Task: estimate the optB86b-vdW result for Rb4O (space group Cmmm, No. 65).
Answer: average volume per atom 51.0 Å³/atom

Q: What does HSE06+D3 give for Ca2TeBr2 (space group R3m, No. 160)?
A: The average volume per atom is 31.0 Å³/atom.

Q: What does DFT (r2SCAN) give for Hf3Ti2TaN6 (space group P6_3/mmc, No. 194)?
A: The average volume per atom is 10.8 Å³/atom.

Q: What does DFT (r2SCAN) give for ZrNb2C3 (space group I4/mmm, No. 139)?
A: The average volume per atom is 11.8 Å³/atom.

Q: What does DFT (r2SCAN) give for Ti2V3C5 (space group R-3m, No. 166)?
A: The average volume per atom is 9.3 Å³/atom.

Task: estimate the DFT (r2SCAN) result for Ba3HfSn2S9 (space group P6_3/mmc, No. 194).
Answer: average volume per atom 25.7 Å³/atom

Task: estimate the r2SCAN+rVV10 result for MgZn2P2 (space group Fdd2, No. 43).
Answer: average volume per atom 18.7 Å³/atom

Task: estimate the r2SCAN+rVV10 result for NiPdP4 (space group P-1).
Answer: average volume per atom 15.6 Å³/atom

Task: estimate the DFT (r2SCAN) result for Ti2TaC3 (space group P-3m1, No. 164).
Answer: average volume per atom 10.5 Å³/atom

Task: estimate the DFT (r2SCAN) result for Ta2Nb2In (space group I4/mmm, No. 139).
Answer: average volume per atom 18.7 Å³/atom

Q: What does r2SCAN+U give for Cu3TiO4 (space group P2/m, No. 10)?
A: The average volume per atom is 11.5 Å³/atom.

Q: What does DFT (r2SCAN) give for Y3AlN2 (space group P6_3/mmc, No. 194)?
A: The average volume per atom is 18.4 Å³/atom.

Task: estimate the r2SCAN+U result for Zn2Mo3O8 (space group P6_3mc, No. 186).
Answer: average volume per atom 11.0 Å³/atom
When Zn2Mo3O8 (P63mc) is measured, the volume is 11.03 Å³/atom (293 K, diffraction).

Q: What does r2SCAN+U give for Mg2ScTaO6 (space group R3)?
A: The average volume per atom is 11.0 Å³/atom.

Q: What does DFT (r2SCAN) give for YZrB4 (space group P6/mmm)?
A: The average volume per atom is 11.1 Å³/atom.

Q: What does DFT (r2SCAN) give for Na6NiSi2 (space group P-3m1, No. 164)?
A: The average volume per atom is 29.6 Å³/atom.

Task: estimate the DFT (r2SCAN) result for Li5GeP3 (space group Imm2).
Answer: average volume per atom 16.4 Å³/atom

Task: estimate the hybrid DFT (HSE06) result for ZnGeTe2 (space group R3m, No. 160).
Answer: average volume per atom 31.3 Å³/atom

Task: estimate the DFT (r2SCAN) result for NdY2Ta3O12 (space group C2/c, No. 15).
Answer: average volume per atom 12.6 Å³/atom

Q: What does HSE06+D3 give for TeO2 (space group Pca2_1, No. 29)?
A: The average volume per atom is 14.4 Å³/atom.
Experimentally, TeO2 (P41212) has a volume of 14.66 Å³/atom (diffraction).

Task: estimate the DFT (r2SCAN) result for CdZnSn2GeTe3Se2 (space group P3m1, No. 156).
Answer: average volume per atom 29.5 Å³/atom

Task: estimate the DFT (r2SCAN) result for Sc4TiO8 (space group Amm2, No. 38).
Answer: average volume per atom 12.9 Å³/atom

Q: What does DFT-PBEsol give for Re3OsN (space group P6_3mc, No. 186)?
A: The average volume per atom is 12.5 Å³/atom.

Q: What does hybrid DFT (HSE06) give for HfTiSn2O6 (space group R3)?
A: The average volume per atom is 18.4 Å³/atom.

Task: estimate the DFT (r2SCAN) result for monoclinic ScOF (space group P2_1/c, No. 14).
Answer: average volume per atom 11.4 Å³/atom
Measurements on ScOF (P21/c) find a volume of 11.46 Å³/atom (diffraction).

Q: What does DFT (r2SCAN) give for Mn3Fe (space group Pmmm, No. 47)?
A: The average volume per atom is 13.2 Å³/atom.

Task: estimate the r2SCAN+rVV10 result for LiBaN (space group P2_13, No. 198).
Answer: average volume per atom 16.8 Å³/atom

Task: estimate the DFT (r2SCAN) result for Ti6Be2BC6 (space group R-3m, No. 166) (no spin).
Answer: average volume per atom 9.7 Å³/atom

Task: estimate the DFT (r2SCAN) result for SrLaGaSnO6 (space group P2_1, No. 4).
Answer: average volume per atom 12.6 Å³/atom

Q: What does DFT (r2SCAN) give for Sc3HfN4 (space group P6_3/mmc, No. 194)?
A: The average volume per atom is 11.4 Å³/atom.

Q: What does r2SCAN+rVV10 give for HgCdAsBr (space group P2/m, No. 10)?
A: The average volume per atom is 29.3 Å³/atom.

Task: estimate the DFT (r2SCAN) result for HfSi2O3N2 (space group Cm, No. 8).
Answer: average volume per atom 12.7 Å³/atom